Simulation summary

Calculations on MnGe$_2$Se$_4$ (C2/m, No. 12) with r2SCAN+rVV10 yield a largest local moment of 4.42 μB, a magnetisation μ$_{0M}$ of 0.00 T and an energy of the lowest non-ferromagnetic order relative to the ferromagnetic state of -8 meV per magnetic atom.
Calculations on Na2Co(CO3)2 (R-3) with r2SCAN+rVV10 yield a largest local moment of 2.58 μB, a magnetisation μ$_{0M}$ of 0.00 T and an energy of the lowest non-ferromagnetic order relative to the ferromagnetic state of -9 meV per magnetic atom.
Calculations on WFe$_3$Al$_2$ (Cmmm, No. 65) with DFT (r2SCAN) yield a largest local moment of 0.86 μB, a magnetisation μ$_{0M}$ of 0.00 T, a modulus of the electron spin polarization P(E$_F$) of 0.00 % and an energy of the lowest non-ferromagnetic order relative to the ferromagnetic state of -5 meV per magnetic atom.
With DFT (r2SCAN), we obtain for MgNbFe4 (F-43m) a largest local moment of 2.36 μB, a magnetisation μ$_{0M}$ of 1.03 T and a modulus of the electron spin polarization P(E$_F$) of 41 %.
Calculations on Sr$_{26}$MnO$_{27}$ (Fm-3m, No. 225) with r2SCAN0 (remark: the magnetic order is undecided) yield a largest local moment of 4.51 μB and a magnetisation μ$_{0M}$ of 0.06 T.
With DFT (r2SCAN), we obtain for MnCo$_5$Ga$_2$ (R-3m, No. 166) a largest local moment of 3.23 μB, a magnetisation μ$_{0M}$ of 1.29 T, a modulus of the electron spin polarization P(E$_F$) of 21 % and an energy of the lowest non-ferromagnetic order relative to the ferromagnetic state of 96 meV per magnetic atom.
With r2SCAN+rVV10, we obtain for Ca$_3$Cu$_2$Ge$_3$O$_{12}$ (Ia-3d, No. 230) a largest local moment of 1.06 μB, a magnetisation μ$_{0M}$ of 0.00 T and an energy of the lowest non-ferromagnetic order relative to the ferromagnetic state of -13 meV per magnetic atom.
With DFT (r2SCAN), we obtain for Li3MnCr2O6 (P-1) a largest local moment of 3.22 μB, a magnetisation μ$_{0M}$ of 0.00 T and an energy of the lowest non-ferromagnetic order relative to the ferromagnetic state of -65 meV per magnetic atom.
With DFT (r2SCAN), we obtain for FeRhSb$_6$ (C2/m, No. 12) a largest local moment of 1.59 μB, a magnetisation μ$_{0M}$ of 0.00 T, a modulus of the electron spin polarization P(E$_F$) of 0.00 % and an energy of the lowest non-ferromagnetic order relative to the ferromagnetic state of -25 meV per magnetic atom.
Calculations on MnNiRhSn (F-43m, No. 216) with DFT (r2SCAN) yield a largest local moment of 3.97 μB, a magnetisation μ$_{0M}$ of 0.99 T, a modulus of the electron spin polarization P(E$_F$) of 56 % and an energy of the lowest non-ferromagnetic order relative to the ferromagnetic state of 39 meV per magnetic atom. Experiment gives MnNiRhSn (L2_1 Heusler, Fm-3m) a saturation moment per atom of 1.01 μB.
Calculations on Sc$_{15}$MgC$_8$ (P3m1, No. 156) with DFT (r2SCAN) yield a largest local moment of 0.11 μB, a magnetisation μ$_{0M}$ of 0.03 T and a modulus of the electron spin polarization P(E$_F$) of 33 %.
With r2SCAN+rVV10, we obtain for Y4AgTe (P21/m) (remark: the magnetic order is undecided) a largest local moment of 0.23 μB, a magnetisation μ$_{0M}$ of 0.01 T, a modulus of the electron spin polarization P(E$_F$) of 16 % and an energy of the lowest non-ferromagnetic order relative to the ferromagnetic state of 0.0 meV per magnetic atom.
Calculations on CoNb$_8$Mo$_3$O$_{32}$ (P1, No. 1) with DFT (r2SCAN) (remark: the magnetic order is undecided) yield a largest local moment of 1.02 μB, a magnetisation μ$_{0M}$ of 0.06 T and an energy of the lowest non-ferromagnetic order relative to the ferromagnetic state of 0.0 meV per magnetic atom.
With DFT (r2SCAN), we obtain for GdMnTeO$_6$ (C2/c, No. 15) a largest local moment of 6.86 μB, a magnetisation μ$_{0M}$ of 0.00 T and an energy of the lowest non-ferromagnetic order relative to the ferromagnetic state of -1 meV per magnetic atom.
With DFT (r2SCAN), we obtain for Mn$_7$InN$_2$ (P4/mmm, No. 123) a largest local moment of 4.04 μB, a magnetisation μ$_{0M}$ of 0.23 T, a modulus of the electron spin polarization P(E$_F$) of 23 % and an energy of the lowest non-ferromagnetic order relative to the ferromagnetic state of -85 meV per magnetic atom.
Calculations on Nb$_4$Au (R-3m, No. 166) with DFT (r2SCAN) (remark: the magnetic order is undecided) yield a largest local moment of 0.07 μB, a magnetisation μ$_{0M}$ of 0.05 T, a modulus of the electron spin polarization P(E$_F$) of 0.00 % and an energy of the lowest non-ferromagnetic order relative to the ferromagnetic state of 1 meV per magnetic atom.
With DFT (r2SCAN), we obtain for Zr$_3$Fe$_2$Si$_3$ (Cmcm, No. 63) (remark: the magnetic order is undecided) a largest local moment of 2.22 μB, a magnetisation μ$_{0M}$ of 0.38 T, a modulus of the electron spin polarization P(E$_F$) of 2 % and an energy of the lowest non-ferromagnetic order relative to the ferromagnetic state of -2 meV per magnetic atom.
With DFT (r2SCAN), we obtain for Zn16CrHf7O32 (C2/m) (remark: the magnetic order is undecided) a largest local moment of 1.76 μB, a magnetisation μ$_{0M}$ of 0.03 T and an energy of the lowest non-ferromagnetic order relative to the ferromagnetic state of 0.0 meV per magnetic atom.
With DFT (r2SCAN), we obtain for W$_2$Mn$_3$Si (P6$_3$/mmc, No. 194) a largest local moment of 1.90 μB, a magnetisation μ$_{0M}$ of 0.00 T, a modulus of the electron spin polarization P(E$_F$) of 0.00 % and an energy of the lowest non-ferromagnetic order relative to the ferromagnetic state of -23 meV per magnetic atom.
With DFT (r2SCAN), we obtain for Co$_2$FeAl (Fm-3m, No. 225) a largest local moment of 2.93 μB, a magnetisation μ$_{0M}$ of 1.29 T, a modulus of the electron spin polarization P(E$_F$) of 66 % and an energy of the lowest non-ferromagnetic order relative to the ferromagnetic state of 176 meV per magnetic atom. In experiments on it, the saturation magnetisation is 1.23 T (bulk). In experiments on CoFe0.5Al0.5 (Pm-3m), the ordered moment is 2.68 μB (film, 10 nm, for Fe, 300 K, XMCD sum rules).
With DFT (r2SCAN), we obtain for Tm2Mn2Co15 (R-3m) (remark: 4f moments left out) a largest local moment of 3.47 μB, a magnetisation μ$_{0M}$ of 1.52 T, a modulus of the electron spin polarization P(E$_F$) of 49 % and an energy of the lowest non-ferromagnetic order relative to the ferromagnetic state of 113 meV per magnetic atom.
Calculations on V12Sn3Si (Pmmm) with DFT (r2SCAN) yield a largest local moment of 1.23 μB, a magnetisation μ$_{0M}$ of 0.00 T, a modulus of the electron spin polarization P(E$_F$) of 0.00 % and an energy of the lowest non-ferromagnetic order relative to the ferromagnetic state of -36 meV per magnetic atom.
With DFT (r2SCAN), we obtain for Ni$_5$O$_8$ (R-3m, No. 166) a largest local moment of 1.58 μB, a magnetisation μ$_{0M}$ of 0.00 T and an energy of the lowest non-ferromagnetic order relative to the ferromagnetic state of -173 meV per magnetic atom.
Calculations on CrAu$_4$ (I4/m, No. 87) with r2SCAN+rVV10 yield a largest local moment of 3.74 μB, a magnetisation μ$_{0M}$ of 0.00 T, a modulus of the electron spin polarization P(E$_F$) of 0.00 % and an energy of the lowest non-ferromagnetic order relative to the ferromagnetic state of -99 meV per magnetic atom. Measurements on CrAu4 (I4/m) find an ordered moment of 3.2 μB (Au4X structure, for Cr, literature magnetic measurement).
With DFT (r2SCAN), we obtain for Co$_3$Ga$_2$ (P4/mmm, No. 123) (remark: the magnetic order is undecided) a largest local moment of 2.19 μB, a magnetisation μ$_{0M}$ of 0.49 T, a modulus of the electron spin polarization P(E$_F$) of 30 % and an energy of the lowest non-ferromagnetic order relative to the ferromagnetic state of 73 meV per magnetic atom.
With r2SCAN+U, we obtain for NaFe(TeO3)2 (Pbca) a largest local moment of 3.96 μB, a magnetisation μ$_{0M}$ of 0.00 T and an energy of the lowest non-ferromagnetic order relative to the ferromagnetic state of -13 meV per magnetic atom.
With DFT (r2SCAN), we obtain for K$_2$CoO$_4$ (Pnma, No. 62) a largest local moment of 1.54 μB, a magnetisation μ$_{0M}$ of 0.00 T and an energy of the lowest non-ferromagnetic order relative to the ferromagnetic state of -16.9 meV per magnetic atom.
Calculations on NiZr$_4$O$_3$(PO$_4$)(P$_2$O$_7$)$_3$ (P1, No. 1) with DFT (r2SCAN) (remark: the magnetic order is undecided) yield a largest local moment of 2.07 μB, a magnetisation μ$_{0M}$ of 0.10 T and an energy of the lowest non-ferromagnetic order relative to the ferromagnetic state of 0.0 meV per magnetic atom.
Calculations on Ag$_{16}$Be$_7$Ge$_8$VS$_{32}$ (C2, No. 5) with r2SCANh yield a largest local moment of 2.24 μB and a magnetisation μ$_{0M}$ of 0.03 T.
With DFT (r2SCAN), we obtain for MnPt$_6$Sb (P4/mmm, No. 123) a largest local moment of 4.20 μB, a magnetisation μ$_{0M}$ of 0.00 T, a modulus of the electron spin polarization P(E$_F$) of 0.00 % and an energy of the lowest non-ferromagnetic order relative to the ferromagnetic state of -8 meV per magnetic atom.
With r2SCAN+U, we obtain for Li$_4$Ni$_3$V$_3$Sb$_2$O$_{16}$ (C2/m, No. 12) a largest local moment of 1.67 μB, a magnetisation μ$_{0M}$ of 0.04 T and an energy of the lowest non-ferromagnetic order relative to the ferromagnetic state of -2 meV per magnetic atom.
With r2SCAN+rVV10, we obtain for GdSeI (Pmmn, No. 59) a largest local moment of 6.99 μB, a magnetisation μ$_{0M}$ of 0.00 T and an energy of the lowest non-ferromagnetic order relative to the ferromagnetic state of -4 meV per magnetic atom.